First-principles data

Within HSE06, a zirconium-for-aluminum substitution (ZrAl) in chalcopyrite silver aluminum diselenide (1 in every 10 substituted) is found to have a calculated widest gap near the Fermi level of 1.555 eV, a calculated gap between filled and empty levels of 0.742 eV, a net spin moment of the cell of 1 μB and a largest spin moment on one atom of 0.618 μB. Experimentally, undoped AgAlSe2 (chalcopyrite, I-42d) has a band gap of 2.55 eV.
MgZn3SeTe3 [#25] was studied in HSE06, where its calculated widest gap near the Fermi level equals 2.196 eV and its calculated gap between filled and empty levels equals 2.196 eV.
A neutral silicon vacancy (VSi) in Ge3Si2C3 [#42] (supercell size: 64 atoms) was studied in LAK, where its calculated widest gap near the Fermi level equals 0.468 eV and its calculated gap between filled and empty levels equals 0.468 eV.
A neutral interstitial lithium atom (Li_i) in Pb7S2Se2Te3 [#12] (supercell size: 42 atoms) was studied in r2SCAN, where its calculated widest gap near the Fermi level equals 0.774 eV and its calculated gap between filled and empty levels equals 0.000 eV.
In2Ga2SnO8 [#2] was studied in DD-RSH-CAM, where its calculated widest gap near the Fermi level equals 4.615 eV and its calculated gap between filled and empty levels equals 4.615 eV.
chalcopyrite cadmium silicon diarsenide [#122] was studied in HSE06, where its calculated widest gap near the Fermi level equals 1.440 eV and its calculated gap between filled and empty levels equals 1.440 eV. Measurements on it find a band gap of 1.6 eV.
Within HSE06, a selenium-for-oxygen substitution (SeO) (next to 1 Ti) in K2NiF4-type distrontium titanate (with 5% selenium) is found to have a calculated widest gap near the Fermi level of 2.881 eV and a calculated gap between filled and empty levels of 2.881 eV. In experiments on undoped Sr2TiO4 (I4/mmm), the band gap is 3.52 eV (powder, 295 K, diffuse reflectance).
A lanthanum-for-actinium substitution (LaAc) in AcHO2 [#4] (1 in every 8 substituted) was studied in N12, where its calculated widest gap near the Fermi level equals 3.773 eV and its calculated gap between filled and empty levels equals 3.773 eV.
Mn2SCl2 [#12] was studied in DSH, where its calculated widest gap near the Fermi level equals 5.176 eV, its calculated gap between filled and empty levels equals 5.176 eV and its largest spin moment on one atom equals 4.648 μB.
InTaO4 [Pnc2] was studied in RS-DDH, where its calculated widest gap near the Fermi level equals 5.518 eV and its calculated gap between filled and empty levels equals 5.518 eV.
Within HSE06, a silver-for-zinc substitution (AgZn) in Mg5ZnO6 [#123] (1 in every 4 substituted) is found to have a calculated widest gap near the Fermi level of 2.825 eV and a calculated gap between filled and empty levels of 0.000 eV.
A sheet of AuPS2 was studied in N12-SX, where its calculated widest gap near the Fermi level equals 1.845 eV and its calculated gap between filled and empty levels equals 1.845 eV.
A neutral oxygen vacancy (VO) (4-fold site) in Bi2InFeO6 [#146] (supercell size: 30 atoms) was studied in HSE06, where its calculated widest gap near the Fermi level equals 1.504 eV, its calculated gap between filled and empty levels equals 1.504 eV, its net spin moment of the cell equals 15 μB and its largest spin moment on one atom equals 4.191 μB.
A neutral tantalum antisite on the calcium site (TaCa) in calcium metatantalate [#12] (supercell size: 36 atoms) was studied in PBEsol, where its calculated widest gap near the Fermi level equals 4.043 eV and its calculated gap between filled and empty levels equals 0.000 eV. When undoped CaTa2O6 (phase not stated) is measured, the band gap is 4.0 eV.
Within HSE06, Al4As3Sb [Cm] is found to have a calculated widest gap near the Fermi level of 1.817 eV and a calculated gap between filled and empty levels of 1.817 eV.
Within PBEsol, chalcopyrite silver gallium diselenide [#122] is found to have a calculated widest gap near the Fermi level of 0.234 eV and a calculated gap between filled and empty levels of 0.234 eV. When it is measured, the band gap is 1.7 eV (optical absorption edge).